HISS run on Zr₂TiS₃Se₃, Ta(Zr) (next to 3 S and 3 Se) in a sheet, 1/6 substitution (remark: doubtful: the run may have ended in a false, metastable or unconverged electronic or spin state) finished: E_vac − E_CBM = 5.21 eV
HSE run on Pb2HgO2Cl2 (space group C2/m), (010) surface, 7.8 Å film finished: E_vac − E_CBM = 2.72 eV
HSE run on NaCuZrTe₃(001) slab (space group Pnma), 5.4 Å thick film finished: E_vac − E_CBM = 3.94 eV
SOGGA run on K3LaBr6 (space group R-3), (11-20) surface, 16.5 Å film finished: E_vac − E_CBM = 2.88 eV
r²SCAN run on InAl₂As₃(010) slab (space group Cc), 12.3 Å thick film finished: E_vac − E_CBM = 3.97 eV
HSE run on BiNbO4 (space group Cmc21), (110) surface, 3.8 Å film finished: E_vac − E_CBM = 3.50 eV
GGA-PBEsol run on Rb₂MoO₂S₂(001) slab (space group C2/c), 8.4 Å thick film finished: E_vac − E_CBM = 3.26 eV
vdW-DF2 run on Lu₂Ge₂O₇(110) slab (space group C2/m), 10.7 Å thick film finished: E_vac − E_CBM = 3.55 eV
rev-vdW-DF2 run on InSiTe3 (space group P-31m), sheet, 1 layer finished: E_vac − E_CBM = 4.58 eV
GGA-PBEsol run on Ge₂Si(101) slab (space group I4₁/amd), 7.7 Å slab, dangling bonds saturated with H finished: E_vac − E_CBM = 3.37 eV
GGA-PBEsol run on SrTiO₃(100) slab (space group P2₁/m), 10.8 Å thick film finished: E_vac − E_CBM = 2.24 eV; vs experiment: SrTiO3 (perovskite, Pm-3m): electron affinity = 4.1 eV (single crystal)
HSE run on KNO₂(010) slab (space group P2₁/c), 4.8 Å thick film finished: E_vac − E_CBM = 1.61 eV
r²SCAN run on Ca₂BN₂Cl(001) slab (space group Pnma), 9.0 Å thick film finished: E_vac − E_CBM = 2.55 eV
HSE03 run on Y₂OS₂(001) slab (space group P2₁/c), 10.1 Å thick film finished: E_vac − E_CBM = 3.19 eV
HSEsol run on Li5CuO4 (space group C2/m), (100) surface, 8.9 Å film finished: E_vac − E_CBM = 4.15 eV
r²SCAN run on AlBiSe (space group P2₁/m), 2D sheet, 2L finished: E_vac − E_CBM = 3.41 eV
HSE run on MgCd₂Hg₂Te₅(112̄0) slab (space group R3m), 6.9 Å thick film finished: E_vac − E_CBM = 3.67 eV
LDA run on InSiO₃(112̄0) slab (space group P3̄1m), 9.5 Å thick film finished: E_vac − E_CBM = 5.06 eV
HSE06+D3(BJ) run on GaSF (space group R3m), 2D sheet, 2L (remark: doubtful) finished: E_vac − E_CBM = 3.00 eV
GGA-PBEsol run on InAlSe₂(001) slab (space group C2/c), 7.4 Å thick film finished: E_vac − E_CBM = 3.78 eV
HSE run on Hg₂Zn₃Se₃Te₂(112̄0) slab (space group R3m), 6.3 Å thick film finished: E_vac − E_CBM = 3.80 eV
HSE12 run on Hf₂Zr₂S₇Se (space group Cm), 2D sheet, 1L (remark: doubtful: the k-mesh, or the interpolation on it, may be too coarse) finished: E_vac − E_CBM = 4.86 eV
r²SCAN run on LiSnAs (space group R-3m), (10-11) surface, 14.4 Å film finished: E_vac − E_CBM = 3.25 eV
r²SCAN run on YBiO₄(001) slab (space group P2/c), 8.2 Å thick film finished: E_vac − E_CBM = 5.95 eV
HSE run on SrCu2Se2 (space group P-3m1), (10-11) surface, 9.5 Å film finished: E_vac − E_CBM = 2.40 eV
vdW-DF3-opt2 run on La₂SnI₂ (space group P3̄m1), 2D sheet, 3L finished: E_vac − E_CBM = 4.44 eV
r²SCAN run on Li2BaGeO4 (space group I-42m), (100) surface, 8.1 Å film finished: E_vac − E_CBM = 2.67 eV
WC run on InTe(101) slab (space group I4/mcm), 8.1 Å thick film finished: E_vac − E_CBM = 4.05 eV
HSE run on Ba₂PdPH(010) slab (space group P2₁/m), 4.4 Å thick film finished: E_vac − E_CBM = 1.07 eV
HSE run on Cu₂InAlTe₄(100) slab (space group I4̄), 15.2 Å thick film finished: E_vac − E_CBM = 3.47 eV
GGA-PBEsol run on MgZrN₂(110) slab (space group I4₁/amd), 11.0 Å thick film finished: E_vac − E_CBM = 3.09 eV
TASK run on CaGa₂SiN₄(100) slab (space group I4̄2m), 4.9 Å thick film finished: E_vac − E_CBM = 3.22 eV